r2SCAN meta-GGA run on Pb7Si4C3 in R3m, #160 finished: volume per atom = 24.6 A^3/atom
HSE06 hybrid DFT run on InAl3NAs3 in Pmm2, #25 finished: volume per atom = 19.9 A^3/atom
GGA-PBEsol run on ordered Sn0.5Ge0.5Ga2Se4 in R3m, #160 finished: volume per atom = 23.9 A^3/atom
SevenNet-0 (machine-learned potential) run on BaScSnF in P4/nmm, #129 (remark: doubtful: it relaxed to a cell whose proportions differ from the given one's by over 8%) finished: volume per atom = 27.6 A^3/atom
GGA-PBEsol run on Zr2IrCo in R-3m finished: volume per atom = 16.7 A^3/atom
r2SCAN meta-GGA run on MgCd6Te7 in R3m, #160 finished: volume per atom = 35.0 A^3/atom
HSEsol run on Hf3B4 in Immm, #71 finished: volume per atom = 11.4 A^3/atom
GGA-PBEsol run on CaAl2Te4 in I422, #97, +1% biaxial strain in the (110) plane finished: volume per atom = 30.6 A^3/atom
r2SCAN meta-GGA run on RaCrS2 in P4/nmm, #129, no spin finished: volume per atom = 23.4 A^3/atom
EAM (force field) run on Zr6W in R-3, #148 finished: volume per atom = 21.7 A^3/atom
MACE-MPA-0 (machine-learned potential) run on Ni3Ir4 in I4/mmm finished: volume per atom = 13.2 A^3/atom
r2SCAN meta-GGA run on BaLuAgS3 in Cmcm, #63 finished: volume per atom = 23.8 A^3/atom
GGA-PBEsol run on CdSnBi2 in Fm-3m, at 6 GPa finished: volume per atom = 25.2 A^3/atom
r2SCAN meta-GGA run on Ag8Pb in I4/mmm finished: volume per atom = 18.5 A^3/atom
vdW-DF3-opt1 run on Mg3N2 in P-3m1 finished: volume per atom = 11.5 A^3/atom
SevenNet-l3i5 (machine-learned potential) run on Fe4Pt6CoNi in P4/mmm, #123 finished: volume per atom = 13.7 A^3/atom
PET-OMAD-S (machine-learned potential) run on L11 PtCu in R-3m, #166, +0.8% biaxial strain in the (10-10) plane finished: volume per atom = 13.5 A^3/atom
r2SCAN+D3(BJ) run on C14H10 in P2_1, #4, at 4 GPa finished: volume per atom = 7.9 A^3/atom [experiment: C14H10 (P21) at ambient pressure: volume 10.09 Å³/atom (diffraction)]
SevenNet-l3i5 (machine-learned potential) run on V3Cr2C2N3 in R3m, #160 finished: volume per atom = 8.9 A^3/atom
r2SCAN meta-GGA run on Ti2CSn MAX phase in P63/mmc finished: volume per atom = 14.9 A^3/atom
PET-MAD-S 1.6 (machine-learned potential) run on GaBP2 in P3m1, #156, +0.8% biaxial strain in the (11-20) plane finished: volume per atom = 15.9 A^3/atom
DFT-LDA run on Rb2SiH5F in I4mm, #107 finished: volume per atom = 13.7 A^3/atom
HSE12 run on Lu2AsTe in P6_3/mmc, #194 finished: volume per atom = 25.2 A^3/atom
GGA-PBEsol run on HgSb2SeSCl2 in Cm finished: volume per atom = 26.7 A^3/atom